Simulation summary

GGA-PBE gives HfNbV₄ in F-43m, no. 216 a mass density of 8.35 g/cc, a decomposition energy (negative if stable) of 19 meV/atom, a crystal binding energy relative to isolated atoms of 5.83 eV per atom and a total DOS at the Fermi energy of 2.27 per eV per atom.
r²SCAN gives LuAcS₃ in Pnma, no. 62 a formation energy of -2.5 eV per atom.
r²SCAN predicts that Pa3ZrS4 in Pm-3m has a shear modulus μ of 53 GPa and a Young's modulus (Y) of 141 GPa.
HSE predicts that Na2HfSe3 in C2/m has a calculated smallest direct band-gap energy Eg,dir of 2.60 eV.
r²SCAN gives HfZrNiP in P2₁/m, no. 11 an average volume per atom of 16 Å3/atom.
GGA-PBEsol gives NiHg in Pm-3m, no. 221 a magnetic moment of 0.0 Bohr magnetons per atom.
GGA-PBE gives SrLaDyMgS₅ in Cmc2₁, no. 36 a mass density of 4.47 g/cc.
r²SCAN gives ordered Rb₀.₅K₀.₅FeSe₂ in C2, no. 5 a highest magnetic moment on any atom of 3.35 μ_B and a magnetisation μ0M of 0.00 T.
r²SCAN gives tetragonal strontium zirconium trioxide in I4/mcm, no. 140 a mass density of 5.41 g/cc, a decomposition energy (negative if stable) of 10 meV/atom and a crystal binding energy relative to isolated atoms of 6.78 eV per atom. In experiments on it, the density is 5.3 g/cm³ (tetragonal perovskite, 1173 K, theoretical density).
GGA-PBE gives Ti₄Re₃Ru in Im-3m, no. 229 a mass density of 11.76 g/cc, a decomposition energy (negative if stable) of 0 meV/atom, a crystal binding energy relative to isolated atoms of 6.90 eV per atom and a total DOS at the Fermi energy of 0.61 per eV per atom.
GGA-PBE gives TiNb₃S₆ in P6₃22, no. 182 a highest magnetic moment on any atom of 0.72 μ_B, a magnetisation μ0M of 0.07 T, an absolute value of the spin polarization at EF of 98 % and a magnetic energy difference ΔE = E_other − EFM (lowest-energy other order) of 17 meV per magnetic atom.
r²SCAN predicts that Sr₂MnFeO₆ in Fm-3m, no. 225 has a highest magnetic moment on any atom of 3.12 μ_B, a magnetisation μ0M of 0.73 T, an absolute value of the spin polarization at EF of 88 % and a magnetic energy difference ΔE = E_other − EFM (lowest-energy other order) of 8 meV per magnetic atom.
a learned potential, at 300 K with vibrations, on a structure that the potential relaxed and DFT didn't gives V₈O in P4₂/mnm, no. 136 a volume at room temperature from a machine-learned potential including vibrational effects of 12.76 Å3/atom.
GGA-PBE gives La₂Pd₂Sn in P4/mbm, no. 127 a magnetic moment of 0.0 Bohr magnetons per atom.
r²SCAN+rVV10 predicts that Cu₃ScS₃ in R-3, no. 148 has a magnetic moment of 0.0 Bohr magnetons per atom.
r²SCAN gives Co₂NiSi in F-43m, no. 216 a highest magnetic moment on any atom of 1.66 μ_B, a magnetisation μ0M of 0.96 T and an absolute value of the spin polarization at EF of 25 %.
r²SCAN+D4 gives NOBr3 in P21/m a calculated band gap Eg of 1.2 eV.
r²SCAN+rVV10 predicts that vacancy-ordered double perovskite Cs2PtCl6 in Fm-3m has a formation energy of -1.6 eV per atom.
evGW0 gives 2H-gallium monophosphide a calculated band gap Eg of 2.4 eV. As measured, GaP (P63mc) has a band gap of 2.19 eV (nanostructure, film, 10 K, photoluminescence excitation).
r²SCAN+U predicts that FeB₂O₄ in R-3, no. 148 has a highest magnetic moment on any atom of 3.34 μ_B, a magnetisation μ0M of 0.00 T and a magnetic energy difference ΔE = E_other − EFM (lowest-energy other order) of -11 meV per magnetic atom.
r²SCAN predicts that Eu₂ScTaN₄ in P2/m, no. 10 has a formation energy of -1.6 eV per atom.
r²SCAN gives NiBe₄B in R3m, no. 160 a compression modulus of 178 GPa.
r²SCAN predicts that KAg₂TaS₄ in I-42m, no. 121 has an average volume per atom of 25 Å3/atom.
r²SCAN+rVV10 predicts that CsAg₃S₂ in P-3m1, no. 164 has an average volume per atom of 29 Å3/atom. Experimentally, CsAg3S2 (C2/m) has a volume of 24.09 Å³/atom (diffraction).